First-principles data

vdW-DF-cx run on palladium ditelluride, (10-10) thin film, about 10 Å thick, with Se for the outermost Te finished: density of states within about 0.2 eV of the Fermi level = 0.428 states/eV per atom
PET-MAD-S 1.6 (machine-learned potential) run on caesium hexafluorosilicate (Fm-3m) finished: energy of formation = -3.5 eV/atom; vs observed: formation enthalpy -2801 kJ/mol (298 K)
LDA run on Pt2GeSi (P21/m), (010) surface, 3.7 Å film finished: density of states within about 0.2 eV of the Fermi level = 0.594 states/eV per atom
PBE+D3(BJ) run on CuPt-ordered Ga0.5Al0.5As (R3m), (11-20) slab, 10.0 Å film finished: electron affinity = 4.4 eV
PBEsol run on β-beryllia, neutral V_{Be} defect, 32-atom cell finished: net spin moment of the cell = 2 μB, largest spin moment on one atom = 0.296 μB
PBE run on TlAs (F-43m), (110) surface, 9.0 Å film finished: calculated smallest direct gap = 0.282 eV
optB88-vdW run on Ti2V2CN (C2/m), (100) slab, 6.8 Å film finished: work function = 3.0 eV
r2SCAN+D4 run on zinc-blende cadmium telluride, (110) slab, 7.0 Å film finished: ionization energy = 5.5 eV; vs observed: ionisation energy 5.8 eV ((110) face)
PBEsol run on rock-salt ZnO (Fm-3m), (110) surface, 7.6 Å film finished: mean distance to the nearest neighbour = 2.061 Å, distance between the film's outermost nuclei = 5.922 Å, shortest distance between two atoms = 2.040 Å
r²SCAN run on ordered Zr0.5Ti0.5O2 (C2/m), (110) slab, 3.7 Å film finished: electron affinity = 3.4 eV
PBE run on TiTaSi2 (Immm), (010) surface, 6.8 Å film finished: mean distance to the nearest neighbour = 2.586 Å, distance between the film's outermost nuclei = 4.432 Å, shortest distance between two atoms = 2.554 Å
optB86b-vdW run on hexagonal MnCoGe (P63/mmc) finished: net moment = 1.0 μB/atom; vs observed: saturation moment per atom 0.9 μB (Ni2In type)
PET-MAD-S 1.6+D3(BJ) (machine-learned potential) run on ordered Sn0.5Ge0.5SSe (C2/m) (remark: without LO-TO splitting) finished: top optical phonon = 342 cm-1
r²SCAN run on FeB-type YNi, (001) slab, 10.8 Å film (remark: doubtful: it includes the strain energy of another functional's geometry) finished: surface energy = 1.4 J/m2
HSE06 run on ordered Na0.75Li0.25S (P-6m2) finished: calculated band gap = 2.3 eV
MACE-MPA-0 (machine-learned potential) run on anatase iridium dioxide (I41/amd), (001) slab, 12.1 Å film finished: surface energy = 1.3 J/m2